Calculated properties

As measured, GeS (Pnma) has an electron affinity of 4.11 eV (photoemission ionisation energy minus band gap). With LDA, we obtain for a two-dimensional structure of orthorhombic germanium(II) sulfide (2-layer-thick film) an electron affinity of 3.62 eV.
With PET-OMat-S (machine-learned potential), we obtain for the neutral N vacancy (next to 3 Mo and 3 Ti) in Ti3MoAl2N2 (P3m1) (32-atom cell, μi = μi(pure element)) a formation energy of 2.58 eV.